First-principles data

Cd6 O8 Sn1 (Fm-3m), at 2 GPa
functional: HSE12s
computed energy gap: 1.79 eV

As1 F6 N1 S2 (C2/m), at 4 GPa
functional: N12-SX
computed energy gap: 3.17 eV

beta-WP2, +2.25% shear strain between [001] and [100]
functional: OFR2
computed energy gap: 0.00 eV
expt.: unstrained WP2 (Cmc21): band gap = 0 eV (a metal, no gap)

C7H5Br2NO2 (P-1), at 3 GPa
functional: r2SCAN+D3(BJ)
computed energy gap: 2.70 eV

Mg1 Pt9 Zr2 (P4/mmm), -1% biaxial strain in the (110) plane
functional: r²SCAN
computed energy gap: 0.00 eV

B-Ta2O5, +2% biaxial strain in the (100) plane, other dimensions held
functional: HSE
computed energy gap: 4.54 eV
expt.: unstrained Ta2O5 (phase not stated): band gap = 4.0 eV (approximate)

Pt2 S6 V1 (R-3), spins ferromagnetic
functional: r²SCAN
computed energy gap: 0.00 eV

BaCu2Se2 (Pnma), +1.2% biaxial strain in the (001) plane
functional: r²SCAN
computed energy gap: 0.98 eV
expt.: unstrained BaCu2Se2 (Pnma): band gap = 1.63 eV (diffuse reflectance)